Simulation summary

Formula & Space group & Functional & Cell volume per atom [Å^3/atom] & observed \\
\hline
cubic Li₂PtGa & No. 216 & hybrid DFT (HSE06) & 13.6 & volume = 13.97 Å³/atom (diffraction) \\